DFT results

Compound & Space group & Case & Theory & Remark & Result & experimental value \\
\hline
Cu3AuN & Pm-3m & - & PET-OMAD-S (machine-learned potential) & - & G_VRH 52.99 GPa; Young's modulus E in the Hill approximation 143.7 GPa; single-crystal elastic constant C11 252.7 GPa; single-crystal elastic constant C12 122.4 GPa; single-crystal elastic constant C44 46.14 GPa; ν (Hill average) 0.356 & - \\
geikielite (MgTiO3) & R-3, no. 148 & - & HSE06 & - & cell volume per atom 10.2 Å^3/atom & volume = 10.25 Å³/atom (diffraction) \\
LuPdP & Amm2 & - & HSE12s & - & cell volume per atom 18.1 Å^3/atom & - \\
B1 MgTe & - & at 0.5 GPa & PBEsol & - & cell volume per atom 25.5 Å^3/atom & MgTe (P63mc) at ambient pressure: volume = 32.42 Å³/atom (diffraction) \\
1T-SnSe2 & P-3m1 & - & r2SCAN+rVV10 & - & cell volume per atom 26.3 Å^3/atom & volume = 25.74 Å³/atom (diffraction) \\
ordered AlP0.6As0.2Sb0.2 & R3m, no. 160 & - & SevenNet-0 (machine-learned potential) & - & formation enthalpy -0.49 eV per atom & - \\
HfAuCuIn & F-43m & - & PBEsol & - & lowest ω_opt(Γ) (< 0 if imaginary) 105.3 cm-1; λep 0.435; average distance an electron travels between collisions at room temperature 6.645 nm & - \\
MoV2C2 & R-3m, no. 166 & - & PBEsol & without LO-TO splitting & maximum zone-center phonon frequency (no LO-TO splitting) 650 cm-1 & - \\
Ti2ZrNi4Sb4 & I-42m, no. 121 & +3% shear strain between [100] and [001] & r2SCAN & - & calculated Eg 0.78 eV & - \\
Tl3SbSe3 & R3m, no. 160 & - & r2SCAN & - & cell volume per atom 31.7 Å^3/atom & - \\
FrNiH & Cmcm & on the lattice of FrPdH & optB88-vdW & - & density of states within about 0.2 eV of the Fermi energy 0.704 states/eV per atom & - \\
ordered Cd0.125Hg0.5Zn0.375Te & R3m, no. 160 & - & Stillinger-Weber (force field) & - & single-crystal elastic constant C44 14.22 GPa; ν (Hill average) 0.336; longitudinal sound velocity vl (polycrystalline) 3.162 km/s; S-wave velocity of the polycrystalline material 1.571 km/s; θD^el 166.0 K & - \\
gamma-Mg2GeO4 & - & -2% biaxial strain in the (001) plane & PET-OMat-S (machine-learned potential) & - & E(ε) − E(0) 7.629 meV per atom; average in-plane stress (σxx + σyy)/2 (tensile > 0) -6.060 GPa & - \\
ordered In0.2Ga0.8P0.6As0.4 & R3m, no. 160 & +1% uniaxial strain along [11-20] & HSE06 & - & calculated Eg 1.53 eV & - \\
1T-MnSe2 & P-3m1, no. 164 & +1.5% biaxial strain in the (0001) plane & r2SCAN+rVV10 & - & net spin moment 1.02 Bohr magnetons per atom & MnSe2 (P-3m1): saturation moment per atom = 1.3 μB (monolayer, film, approximate, MBE-grown on GaSe-seeded GaAs) \\
NbRuMo2 & P4/mmm & - & PET-OMAD-S (machine-learned potential) & - & single-crystal elastic constant C44 77.23 GPa; ν (Hill average) 0.358; longitudinal sound velocity vl (polycrystalline) 5.782 km/s; S-wave velocity of the polycrystalline material 2.716 km/s; θD^el 366.1 K & - \\
Sr2GaTaO6 & C2/m, no. 12 & - & OFR2 & - & cell volume per atom 12.2 Å^3/atom & Sr2GaTaO6 (I4/m): volume = 12.27 Å³/atom (298 K, diffraction) \\
Cs2ThCl4IBr & Cm & - & SevenNet-0+D3(BJ) (machine-learned potential) & - & highest zone-center phonon frequency of the computed cell 283.1 cm-1; energy relative to the composition-weighted average of Cs2ThCl4Br2 and Cs2ThCl4I2 in their C2/m forms 2.468 meV per atom & - \\
Sc2ZrN2 & R-3m, no. 166 & - & vdW-DF3-opt2 & - & cell volume per atom 14.3 Å^3/atom & - \\
Zn2SiO4 & I-42m & - & r2SCAN & - & direction-averaged lattice contribution to the thermal conductivity at room temperature 18.50 W/m·K; lattice contribution to the thermal conductivity normal to the c axis at room temperature 15.99 W/m·K; directionally averaged lattice thermal conductivity at room temperature without isotope scattering 19.28 W/m·K & - \\
Hf4InGeN2 & P-6m2, no. 187 & - & BEEF-vdW & - & cell volume per atom 16.2 Å^3/atom & - \\
ordered Cd0.75Hg0.25O & Pm-3m, no. 221 & - & r2SCAN & without LO-TO splitting & maximum zone-center phonon frequency (no LO-TO splitting) 377 cm-1 & - \\
ordered Tl2PtSTe0.5Se0.5 & Cm, no. 8 & - & HSE06 & - & formation enthalpy -0.42 eV per atom & - \\
In2AlP2As & Cm & - & DD-RSH-CAM & - & calculated Eg 1.67 eV & - \\